DFT results

HfO2 (Pca21), (100) surface, 10.6 Å film
functional: HSE06@PBE
computed band gap: 5.92 eV
experiment: bulk HfO2 (monoclinic, P21/c): band gap = 5.31 eV (powder, 300 K, diffuse reflectance)

HfZrS4 (C2/m)
functional: r²SCAN+D3(BJ)
computed smallest direct gap: 1.224 eV

Pd3Mg3Sn2 (Pmm2), Al substituting for Sn (site 2 of 2), 25% Al
functional: PBE
density of states within about 0.4 eV of the Fermi level: 0.314 states/eV per atom

alpha-Al2O3 (R-3c)
functional: rigid-ion Morse (force field)
volume: 8.3 Å³/atom
experiment: volume = 8.50 Å³/atom (diffraction)